First-principles data

NbHf₃O₈ [#115] by DFT (PBEsol) -> enthalpy of formation -3.3 eV/atom
NaHHf₂O₅ [#8] by r2SCAN+D3(BJ) -> enthalpy of formation -2.9 eV/atom
La₂Sb [#139] by vdW-DF2 -> enthalpy of formation -0.8 eV/atom [measured: formation enthalpy = -293.8 kJ/mol (300 K, direct-reaction isoperibol calorimetry)]
CdMgSe₂ [#122] by DFT (PBEsol) -> enthalpy of formation -0.9 eV/atom
Zn₂Sn₂Se₃Te [#123] by DFT (PBEsol) -> enthalpy of formation -0.3 eV/atom
ZnSrSi₃ [#107] by PET-MAD-S 1.6 (machine-learned potential) -> enthalpy of formation -0.2 eV/atom
double perovskite Ba2ScTaO6 [Fm-3m] by WC (remark: doubtful: it includes the strain energy of another functional's geometry) -> enthalpy of formation -3.3 eV/atom
Bi₂CdO₆ [#12] by DFT (r2SCAN) (remark: doubtful: it includes the strain energy of another functional's geometry) -> enthalpy of formation -0.9 eV/atom
Sn₉Ge₃O₁₆ [#21] by PW91 (remark: doubtful: it includes the strain energy of another functional's geometry) -> enthalpy of formation -1.5 eV/atom
Mn₅Co₄Fe₃ [#47] by DFT (PBE) (remark: doubtful) -> enthalpy of formation 0.0 eV/atom
InRhLi₂ [#216] by DFT (r2SCAN) -> enthalpy of formation -0.4 eV/atom
GePtS₂Se₂ [#156] by PBE+D3(BJ) -> enthalpy of formation -0.3 eV/atom
Al₂CuB₆ [#12] by MACE-MPA-0 (machine-learned potential) -> enthalpy of formation 0.1 eV/atom
Y₂ScO₄Cl [#123] by SevenNet-0 (machine-learned potential) -> enthalpy of formation -3.2 eV/atom
Nb₅Ta₂C₇ [#12], C2/m ordering, 48% unlike pairs by DFT (PBE) -> enthalpy of formation -0.6 eV/atom
Ir3Cu5 [Cmm2] by PET-OMat-S (machine-learned potential) -> enthalpy of formation 0.1 eV/atom
MoTiSi₄ [#38] by DFT (PBEsol) -> enthalpy of formation -0.4 eV/atom
HfSiO₄ [#216] by SCAN -> enthalpy of formation -3.3 eV/atom [measured: HfSiO4 (I41/amd): formation enthalpy = -2050 kJ/mol, or -3.542 eV/atom (powder, 298 K, drop solution calorimetry)]
Al2GaNSb2 [P3m1] by DFT (PBEsol) -> enthalpy of formation 0.1 eV/atom
TiHfSr₂O₆ [#87] by r2SCAN+rVV10 (remark: doubtful: it includes the strain energy of another functional's geometry) -> enthalpy of formation -3.7 eV/atom
Ni₃Co₂Fe₂ [#107] by PET-OMat-S (machine-learned potential) -> enthalpy of formation 0.0 eV/atom
SnTiPb₂O₆ [#25] by DFT (r2SCAN) (remark: doubtful: it includes the strain energy of another functional's geometry) -> enthalpy of formation -2.1 eV/atom
Co₆PrEr [#160] by DFT (PBE) -> enthalpy of formation -0.1 eV/atom
Hf₂LaKSe₆ [#123] by BLYP (remark: doubtful: it includes the strain energy of another functional's geometry) -> enthalpy of formation -1.5 eV/atom